{"compound": "TaVO5", "space_group": "P2_1/m", "method": "SCAN", "harmonic average of the effective mass of holes over crystal directions [m_e]": 2.550}
{"compound": "Bi2Te2S", "space_group": "R-3m", "system": "+3.6% biaxial strain in the (0001) plane, other dimensions held", "method": "HSE06", "theoretical electronic band gap [eV]": 0.35, "experiment": "unstrained Bi2Te2S (R-3m): band gap = 0.22 eV (polycrystal, from the Seebeck coefficient against temperature)"}
{"compound": "TaNbMo2P4", "space_group": "Imm2", "system": "biaxial ε∥ = +1.6%, (100) plane", "method": "PBE", "electronic density of states near the Fermi level (within about 0.2 eV) [states/eV per atom]": 0.506, "strain energy [meV per atom]": 9.362, "average in-plane stress (tensile positive) [GPa]": 6.246}
{"compound": "Sb4N3F3", "space_group": "C2/m", "system": "under 6 GPa", "method": "PBEsol", "theoretical electronic band gap [eV]": 0.00}